First-principles data

compound	space group	case	experiment	method	remark	result
CuCdGaS3	Cm	(001) biaxial strain, ε = -1.5%	-	PBE0	-	computed min. direct gap 2.147 eV
zinc-blende Si0.5Ge0.5	-	[001] axis strained uniaxially by +1.2%	-	HSE06	-	average volume per atom 21.5 Å3/atom
Hf2AlO	P63/mmc	on the lattice of Ti2AlO	-	r²SCAN	-	mean nearest-neighbour distance 2.318 Å; ⟨d⟩ from the Hf site to its 3 NNs 2.194 Å
IrPTe	P213	-	-	DSH	-	computed E_gap 1.53 eV
BeMg2Zn2Te5	R3m	[1-100] axis strained uniaxially by +1.2%	-	PBEsol	-	computed E_gap 1.55 eV
InGaV2O8	C2/m	-	-	WC	-	hole eff. mass (directional harmonic avg.) 1.886 mₑ
CdAl2SeTe3	P1	-	-	r2SCAN+D4	-	hole eff. mass (directional harmonic avg.) 0.760 mₑ
NbRuIrCo	Pmmm	(001) biaxial strain, ε = -0.8%	-	MACE-MPA-0 (machine-learned potential)	-	average volume per atom 14.0 Å3/atom
MgPbPAs	I2_12_12_1	-	-	LDA	-	hole eff. mass (directional harmonic avg.) 0.096 mₑ
scheelite SrWO4	I41/a	-1.5% uniaxial strain along [110]	unstrained SrWO4 (I41/a): refractive index = 1.8618 (at 589 nm, in the basal plane)	HSE06+BSE	-	Eb^exc of the direct-exciton ground state 1.780 eV; energy of the first bright exciton 4.612 eV; refractive index at 589 nm including excitonic effects 1.951
Mg6SSe2Te3	Pm	(100) biaxial strain, ε = -2.4%	-	r²SCAN	without LO-TO splitting	highest Γ-point phonon frequency 342 cm^-1
Ta3MoW2B6	C2	-	-	r2SCAN+SOC	-	E_form -0.66 eV atom⁻¹
LaPtNiSn	R3m	-	-	PBEsol+DMFT	-	long-time d-shell moment in the paramagnet (maximum over sites) 0.094 μ_B; maximum instantaneous local moment of a d shell 0.971 μ_B; effective mass enhancement 1.189
NaPSSe2	Immm	-	-	r²SCAN	-	lowest Γ-point phonon frequency excluding acoustic modes (imaginary reported as negative) -51.85 cm^-1
RbY2InS4	P-6m2	(11-20) biaxial strain, ε = -2%	-	DD-RSH-CAM	-	computed min. direct gap 3.230 eV
TlScF6	R-3	[0001] axis strained uniaxially by +1.2%	-	PBEsol	without LO-TO splitting	highest Γ-point phonon frequency 579 cm^-1
fluorite-type CoSi2	Fm-3m	+2% biaxial strain in the (110) plane	unstrained CoSi2 (Fm-3m): volume = 12.87 Å³/atom (diffraction)	r2SCAN+rVV10	-	average volume per atom 12.7 Å3/atom
NaKH2	R3m	-	-	PBEsol	-	E_form -0.13 eV atom⁻¹
ordered ZnSe0.25S0.75	P-43m	-	-	r²SCAN	-	E_mix (ref. ZnS and ZnSe, both F-43m) 8.319 meV per atom
Na2Pt2P2SO7	Cm	-	-	PBEsol	-	largest normal-mode wavenumber at the simulation cell's Brillouin-zone center 1038 cm^-1
ordered Ta0.5Nb0.5Zn	P4/mmm	-	-	PBEsol	-	c-axis resistivity–mean free path product 23.96 10⁻¹⁶ Ω m²
BAl2N3	Cc	(100) biaxial strain, ε = +1%	-	PBE0-1/3	-	computed min. direct gap 5.974 eV
K2BaTa2O7	I4/mmm	-	-	PBEsol	-	average volume per atom 14.6 Å3/atom
SrAu4P2	R-3m	-	-	r²SCAN	without LO-TO splitting	highest Γ-point phonon frequency 238 cm^-1
SnSTe	P3m1	-	-	LDA	-	computed E_gap 0.00 eV
CaLa2GeO	P4/mmm	-	-	PBEsol	-	bulk modulus B 74 GPa
Cd3ZnS3Se	R3m	-	-	Stillinger-Weber (force field)	-	lowest Γ-point phonon frequency excluding acoustic modes (imaginary reported as negative) 119.8 cm^-1
inverse Heusler Mn2RuSn	F-43m	-1% biaxial strain in the (111) plane	-	PBEsol+DMFT	-	long-time d-shell moment in the paramagnet (maximum over sites) 3.624 μ_B; maximum instantaneous local moment of a d shell 3.773 μ_B
GaAlInB2N5	Cm	(001) biaxial strain, ε = -2.4%	-	PBEsol	-	static dielectric constant ε0 12.2
Cd3ZnSe3Te	Cm	at 3 GPa	-	r²SCAN	without LO-TO splitting	highest Γ-point phonon frequency 212 cm^-1
Pt3Cu	Cmmm	-	-	MACE-MPA-0 (machine-learned potential)	-	E_form -0.12 eV atom⁻¹
MgAgSe2O6	C2/m	[100] axis strained uniaxially by +2.4%	-	r²SCAN	-	lowest Γ-point phonon frequency excluding acoustic modes (imaginary reported as negative) 100.1 cm^-1